formula & symmetry & system & theory & remark & result & experiment \\
\hline
cesium strontium antimonide CsSrSb & P4/nmm & - & DFT-PBEsol & - & polycrystalline shear modulus in the Voigt-Reuss-Hill approximation 7.45 GPa; VRH Young's modulus 19.37 GPa; elastic constant C11 30.76 GPa; elastic constant C12 5.02 GPa; elastic constant C13 11.77 GPa; elastic constant C33 26.81 GPa & - \\
Pb2SeS & P4/mmm & 1 + 1 superlattice & DFT-PBEsol & - & polycrystalline shear modulus in the Voigt-Reuss-Hill approximation 31.44 GPa; VRH Young's modulus 79.59 GPa; Poisson's ratio νH in the Hill approximation 0.266; longitudinal wave speed cL in a polycrystal 3.498 km/s; isotropic aggregate VS 1.976 km/s; Debye temperature ΘD from the average sound velocity 217.9 K & - \\
francium potassium silver telluride FrKAg2Te2 & P-3m1 & - & PET-MAD-S 1.6 (machine-learned potential) & - & polycrystalline shear modulus in the Voigt-Reuss-Hill approximation 13.39 GPa; VRH Young's modulus 33.79 GPa; elastic constant C11 57.47 GPa; elastic constant C12 24.84 GPa; elastic constant C13 10.44 GPa; elastic constant C33 27.37 GPa & - \\
B1 Cu1 S1 Se1 & P-4 & superlattice period 2 + 2 & SevenNet-0+D3(BJ) (machine-learned potential) & - & polycrystalline shear modulus in the Voigt-Reuss-Hill approximation 31.19 GPa; VRH Young's modulus 85.19 GPa; Poisson's ratio νH in the Hill approximation 0.366; longitudinal wave speed cL in a polycrystal 5.376 km/s; isotropic aggregate VS 2.475 km/s; Debye temperature ΘD from the average sound velocity 335.8 K & - \\
ZrSe2 & R3m & - & r²SCAN+rVV10 & - & polycrystalline shear modulus in the Voigt-Reuss-Hill approximation 19.26 GPa; VRH Young's modulus 49.13 GPa; elastic constant C11 123.2 GPa; elastic constant C12 45.07 GPa; elastic constant C13 7.96 GPa; elastic constant C33 35.25 GPa & - \\
Al2 P1 Sb1 Si2 & Pc & superlattice period 2 + 2 & PET-MAD-S 1.6 (machine-learned potential) & - & polycrystalline shear modulus in the Voigt-Reuss-Hill approximation 41.48 GPa; VRH Young's modulus 104.0 GPa; Poisson's ratio νH in the Hill approximation 0.254; Vickers hardness (empirical model) 6.264 GPa; longitudinal wave speed cL in a polycrystal 6.326 km/s; isotropic aggregate VS 3.633 km/s & - \\
tantalum titanium silicide TaTiSi4 & F222 & superlattice period 1 + 1 & PET-OMat-S (machine-learned potential) & - & polycrystalline shear modulus in the Voigt-Reuss-Hill approximation 116.2 GPa; VRH Young's modulus 280.8 GPa; Poisson's ratio νH in the Hill approximation 0.208; longitudinal wave speed cL in a polycrystal 6.945 km/s; isotropic aggregate VS 4.218 km/s; Debye temperature ΘD from the average sound velocity 569.6 K & - \\
Sc2 Se1 Te1 & R3m & - & PET-OMAD-S (machine-learned potential) & - & polycrystalline shear modulus in the Voigt-Reuss-Hill approximation 47.50 GPa; VRH Young's modulus 118.3 GPa; elastic constant C11 129.0 GPa; elastic constant C12 33.80 GPa; elastic constant C13 59.86 GPa; elastic constant C33 137.4 GPa & - \\
wurtzite CdS & - & - & DFT-r2SCAN & - & polycrystalline shear modulus in the Voigt-Reuss-Hill approximation 16.79 GPa; VRH Young's modulus 46.13 GPa; elastic constant C11 84.62 GPa; elastic constant C12 52.50 GPa; elastic constant C13 45.07 GPa; elastic constant C33 93.47 GPa & shear modulus 15 GPa (hexagonal, 293 K, polycrystal average from single-crystal data), Young's modulus 42 GPa (hexagonal, 293 K, polycrystal average from single-crystal data), C11 90.7 GPa, C12 58.1 GPa (wurtzite, 300 K), C13 51 GPa, C33 93.61 GPa (hexagonal, single crystal, 298 K) \\
LiMgYAg intermetallic & F-43m & superlattice period 1 + 1 & PET-OMAD-S (machine-learned potential) & - & polycrystalline shear modulus in the Voigt-Reuss-Hill approximation 5.39 GPa; VRH Young's modulus 15.52 GPa; elastic constant C11 45.27 GPa; elastic constant C12 42.19 GPa; elastic constant C44 11.59 GPa; highest Γ-point phonon frequency of the simulation cell 294.3 cm^-1 & - \\
FePdNi2 intermetallic & P4/mmm & - & EAM (force field) & - & polycrystalline shear modulus in the Voigt-Reuss-Hill approximation 52.29 GPa; VRH Young's modulus 140.2 GPa; elastic constant C11 182.2 GPa; elastic constant C12 132.3 GPa; elastic constant C13 127.1 GPa; elastic constant C33 178.8 GPa & - \\
TiRhCu2Ni2 intermetallic & P-4m2 & superlattice period 2 + 2 & DFT-PBEsol & - & polycrystalline shear modulus in the Voigt-Reuss-Hill approximation 96.57 GPa; VRH Young's modulus 251.3 GPa; Poisson's ratio νH in the Hill approximation 0.301; longitudinal wave speed cL in a polycrystal 6.097 km/s; isotropic aggregate VS 3.251 km/s; Debye temperature ΘD from the average sound velocity 472.7 K & - \\
cesium platinum hydride Cs2PtH2 & I4/mmm & - & PET-MAD-S 1.6+D3(BJ) (machine-learned potential) & - & polycrystalline shear modulus in the Voigt-Reuss-Hill approximation 8.39 GPa; VRH Young's modulus 21.68 GPa; elastic constant C11 32.74 GPa; elastic constant C12 12.56 GPa; elastic constant C13 4.72 GPa; elastic constant C33 47.99 GPa & - \\
SrCaAgMg intermetallic & Pm & superlattice period 1 + 1 & PET-MAD-S 1.6 (machine-learned potential) & - & polycrystalline shear modulus in the Voigt-Reuss-Hill approximation 10.52 GPa; VRH Young's modulus 27.66 GPa; highest Γ-point phonon frequency of the simulation cell 210.1 cm^-1; Poisson's ratio νH in the Hill approximation 0.314; longitudinal wave speed cL in a polycrystal 3.428 km/s; isotropic aggregate VS 1.784 km/s & - \\
BaSrPb4 intermetallic & P21/m & superlattice period 2 + 2 & DFT-r2SCAN & - & polycrystalline shear modulus in the Voigt-Reuss-Hill approximation 16.71 GPa; VRH Young's modulus 42.93 GPa; Poisson's ratio νH in the Hill approximation 0.284; longitudinal wave speed cL in a polycrystal 2.635 km/s; isotropic aggregate VS 1.447 km/s; Debye temperature ΘD from the average sound velocity 144.7 K & - \\
osmium ruthenium nitride OsRuN4 & Pmn21 & superlattice period 2 + 2 & PET-OMat-S (machine-learned potential) & - & polycrystalline shear modulus in the Voigt-Reuss-Hill approximation 174.6 GPa; VRH Young's modulus 441.1 GPa; Poisson's ratio νH in the Hill approximation 0.264; longitudinal wave speed cL in a polycrystal 7.202 km/s; isotropic aggregate VS 4.081 km/s; Debye temperature ΘD from the average sound velocity 645.5 K & - \\
CrRu3Zn2 intermetallic & P4/mmm & - & MACE-MPA-0 (machine-learned potential) & - & polycrystalline shear modulus in the Voigt-Reuss-Hill approximation 82.93 GPa; VRH Young's modulus 217.3 GPa; elastic constant C11 270.6 GPa; elastic constant C12 169.1 GPa; elastic constant C13 157.6 GPa; elastic constant C33 222.9 GPa & - \\
Ge1 Pt1 Se1 & P213 & - & PET-MAD-S 1.6 (machine-learned potential) & - & polycrystalline shear modulus in the Voigt-Reuss-Hill approximation 69.20 GPa; VRH Young's modulus 175.9 GPa; elastic constant C11 241.2 GPa; elastic constant C12 71.12 GPa; elastic constant C44 60.25 GPa; highest Γ-point phonon frequency of the simulation cell 241.5 cm^-1 & - \\
LaCdSi & I41md & - & PET-MAD-S 1.6 (machine-learned potential) & - & polycrystalline shear modulus in the Voigt-Reuss-Hill approximation 30.46 GPa; VRH Young's modulus 80.04 GPa; elastic constant C11 103.6 GPa; elastic constant C12 48.22 GPa; elastic constant C13 53.27 GPa; elastic constant C33 134.8 GPa & - \\
As1 Br2 Mo1 P1 W1 & P3m1 & superlattice period 1 + 1 & SevenNet-0+D3(BJ) (machine-learned potential) & doubtful: it relaxed to a cell whose proportions differ from the given one's by over 8% & polycrystalline shear modulus in the Voigt-Reuss-Hill approximation 13.43 GPa; VRH Young's modulus 37.04 GPa; elastic constant C11 124.3 GPa; elastic constant C12 80.92 GPa; elastic constant C13 15.28 GPa; elastic constant C33 56.36 GPa & - \\
C2 Cu2 N2 S1 Se1 & Pc & superlattice period 2 + 2 & PET-OMAD-S (machine-learned potential) & - & polycrystalline shear modulus in the Voigt-Reuss-Hill approximation 15.51 GPa; VRH Young's modulus 42.10 GPa; Poisson's ratio νH in the Hill approximation 0.357; longitudinal wave speed cL in a polycrystal 4.536 km/s; isotropic aggregate VS 2.140 km/s; Debye temperature ΘD from the average sound velocity 274.7 K & - \\
TiMn2B & Cmcm & - & MACE-MPA-0 (machine-learned potential) & - & polycrystalline shear modulus in the Voigt-Reuss-Hill approximation 106.1 GPa; VRH Young's modulus 269.6 GPa; highest Γ-point phonon frequency of the simulation cell 484.9 cm^-1; Poisson's ratio νH in the Hill approximation 0.271; longitudinal wave speed cL in a polycrystal 7.174 km/s; isotropic aggregate VS 4.022 km/s & - \\
Ge1 Mo2 Nb1 Si1 Zr1 & Pm & superlattice period 1 + 1 & PET-MAD-S 1.6 (machine-learned potential) & - & polycrystalline shear modulus in the Voigt-Reuss-Hill approximation 95.04 GPa; VRH Young's modulus 239.4 GPa; highest Γ-point phonon frequency of the simulation cell 389.5 cm^-1; Poisson's ratio νH in the Hill approximation 0.260; longitudinal wave speed cL in a polycrystal 6.055 km/s; isotropic aggregate VS 3.450 km/s & - \\
hafnium zinc nitride Hf2ZnN & Cmcm & - & PET-OMat-S (machine-learned potential) & - & polycrystalline shear modulus in the Voigt-Reuss-Hill approximation 92.39 GPa; VRH Young's modulus 230.2 GPa; highest Γ-point phonon frequency of the simulation cell 545.5 cm^-1; Poisson's ratio νH in the Hill approximation 0.246; longitudinal wave speed cL in a polycrystal 4.787 km/s; isotropic aggregate VS 2.780 km/s & - \\